DFT results

SnMgO2 in P4mm
functional: SCAN
theoretical band-gap energy: 1.73 eV

hcp copper, (0001) in-plane biaxial strain of +1.6%
functional: PBE+D3(BJ)
theoretical band-gap energy: 0.00 eV
expt.: unstrained Cu (Fm-3m): band gap = 0 eV (a metal, no gap)

cadmium(II) sulfide in F-43m, with the lattice vectors of CdSe
functional: r2SCAN
theoretical band-gap energy: 1.22 eV
expt.: unstrained CdS (sphalerite, F-43m): band gap = 2.42 eV (298 K)

Ga3AsSb2 in I-4m2, on the lattice of In3AsSb2
functional: PBE+D3
theoretical band-gap energy: 0.00 eV

Li2BiAsF12 in P-1, +1% axial strain along [001] at fixed cross-section
functional: vdW-DF
theoretical band-gap energy: 2.57 eV

RhMn in P4/mmm
functional: LDA
remark: not the ground state
theoretical band-gap energy: 0.00 eV

LiGa2 in Fm-3m, on the lattice of AuGa2
functional: PBE
theoretical band-gap energy: 0.00 eV

ordered W0.5Mo0.5SSe in P3m1, +2% axial strain along [11-20] at fixed cross-section
functional: HSE06@PBE
theoretical band-gap energy: 1.17 eV
expt.: W0.5Mo0.5SSe (alloy, P63/mmc): optical gap = 1.74 eV (nanostructure, UV-Vis absorbance)